We ran OFR2 on a Sb atom occupying a Sn lattice site (Sb_Sn) in SnGa3Ba2 in Pmm2 (1 in 4) and found that its N(E) within ~0.4 eV of EF is 0.451 states/eV per atom.
When Sc7Y3 in C2/m is calculated with DFT-PBEsol, the calculated energy band gap is 0.00 eV.
When a neutral He interstitial in K2Pd3Se4 in Fddd (36-atom cell, from the pure elements) is calculated with r²SCAN+D3(BJ)-ATM, the formation enthalpy is 0.48 eV.
When Mg4ScZn5 in P4/mmm is calculated with MS-PBEl (remark: doubtful), the N(E) within ~0.2 eV of EF is 0.386 states/eV per atom.
We ran DFT-HSE06 on FeScGe in P4/nmm and found that its N(E) within ~0.4 eV of EF is 0.330 states/eV per atom, its spin polarization near EF is -50.27 % and its maximum spin magnetic moment on a single atom is 3.169 μ_B. In experiments on FeScGe (hexagonal Fe2P-type, P-62m), the ordered moment is 0.53 μB (single crystal, for Fe, 4 K, single-crystal neutron diffraction).
When a (010) film of TlF (about 9 Å thick, with In for the outermost Tl) is calculated with DFT-HSE06, the calculated direct band gap is 3.126 eV.
When HfSnK2Se4 in P2/m is calculated with r²SCANh, the calculated largest spacing between adjacent energy levels near the Fermi level is 0.691 eV and the calculated HOMO-LUMO energy gap ΔEHL is 0.691 eV.
We ran TPSS on WMg3O6 in R-3 (remark: doubtful: it includes the strain energy of another functional's geometry) and found that its E_form is -2.54 eV atom⁻¹.
When Co2FeCr3Y2C2 in Fmmm is calculated with DFT-PBEsol (remark: not the ground state), the volume per atom is 12.3 Å³/atom.
When the (110) surface of InRh2Y3 in P4/mmm (9.5 Å film) is calculated with r²SCAN+rVV10, the vacuum work function is 3.57 eV.
We ran optB88-vdW on Ag substituting for Si in B20 NiSi in P213 (1 in 16) and found that its N(E) within ~0.4 eV of EF is 0.333 states/eV per atom.
When the (010) surface of CuPdSr2As4 in Amm2 (11.0 Å film) is calculated with DFT-HSE06, the calculated energy band gap is 0.00 eV.